First-principles data

We ran r²SCAN-L on Ti2FeIr2PdAl2 (P-4m2) and found that its magnetization M is 0.08 μB/atom. We ran SCAN on ZnFeP2O7 (P1) and found that its magnetization M is 0.36 μB/atom. We ran PBEsol+SOC on Mn2FeHf3Sb6 (P-31m) and found that its magnetization M is 0.86 μB/atom. When Ba2FeAgO6 (Fm-3m) is calculated with PBEsol (remark: not the ground state), the magnetization M is 0.33 μB/atom. We ran BEEF-vdW on Cu3Nb2O8 (P-1) (remark: not the ground state) and found that its magnetization M is 0.23 μB/atom. When D019 Ni3In ((11-20) in-plane biaxial strain of +1.5%) is calculated with r2SCAN, the magnetization M is 0.22 μB/atom. We ran HSE06 on FePd3 (R-3m) and found that its magnetization M is 1.14 μB/atom. Experiment gives FePd3 (Pm-3m) a saturation moment per atom of 1.09 μB (experimental moment per formula unit). We ran B1WC on perovskite GdScO3 and found that its magnetization M is 1.40 μB/atom. When FeRh2In (P4/mmm) (at p = 3 GPa) is calculated with LDA, the magnetization M is 1.03 μB/atom. We ran PBEsol+SOC on LaMnFeSi2 (I-4m2) and found that its magnetization M is 0.55 μB/atom. We ran N12-SX on FeAuF6 (R-3) ((10-10) in-plane biaxial strain of +1.6%) and found that its magnetization M is 0.38 μB/atom. When cubic SrNiO3 is calculated with HSE06 (remark: doubtful), the magnetization M is 0.00 μB/atom. When MnSi2 (P6422) is calculated with PBEsol+SOC, the magnetization M is 0.33 μB/atom. When V3S2Se4 (P-3m1) is calculated with HSE06+D3(BJ), the magnetization M is 0.35 μB/atom. When Cu2MnGeS4 (I-4) is calculated with LDA, the magnetization M is 0.00 μB/atom. When NbCo2Cu (Fm-3m) (on the lattice of NbCo2Al) is calculated with HSE06, the magnetization M is 0.94 μB/atom. When MnCo2Ga3 (P4/mmm) ((110) in-plane biaxial strain of -3.6%) is calculated with HLE17, the magnetization M is 0.66 μB/atom. When TaCo2Ni (P4/mmm) is calculated with r²SCAN+rVV10, the magnetization M is 0.22 μB/atom. We ran LDA on TiCrNiAl (F-43m) and found that its magnetization M is 0.26 μB/atom. We ran HSE06 on IrWO5 (I4mm) and found that its magnetization M is 0.43 μB/atom. When B2 CoSi (uniaxial ε_[001] = +1%, ε⊥ = 0) is calculated with r2SCAN, the magnetization M is 0.47 μB/atom. We ran PBEsol on CdRhNiHg (F-43m) (on the lattice of CdRhNiIn) and found that its magnetization M is 0.00 μB/atom. When B2 NiMn is calculated with PBEsol, the magnetization M is 2.16 μB/atom. When NiPt2Co (P4/mmm) is calculated with vdW-DF2, the magnetization M is 0.86 μB/atom. When Ca2MnN2 (C2/m) is calculated with optB88-vdW, the magnetization M is 0.00 μB/atom. When MnCoNi10 (C2/m) is calculated with PBEsol, the magnetization M is 0.92 μB/atom. We ran HISS on Ruddlesden-Popper Sr3Fe2O6 ([001], [110] shear strain component = +3%) (remark: not the ground state) and found that its magnetization M is 0.91 μB/atom. We ran r2SCAN on TiNi6Cd (P4/mmm) and found that its magnetization M is 0.17 μB/atom. When Mn3PdPt2Ni6 (C2/m) is calculated with AM05, the magnetization M is 1.20 μB/atom. When Fe2CoB2 (P2/m) is calculated with r2SCAN, the magnetization M is 1.31 μB/atom. We ran rSCAN on Fe3Rh (Pm-3m) (remark: not the ground state) and found that its magnetization M is 2.46 μB/atom. Measurements on Fe0.75Rh0.25 (alloy) find a saturation moment per atom of 2.39 μB (0 K). We ran LDA on Cu2Co2PtNi (P4/mmm) (+0.5% biaxial strain in the (001) plane) and found that its magnetization M is 0.65 μB/atom.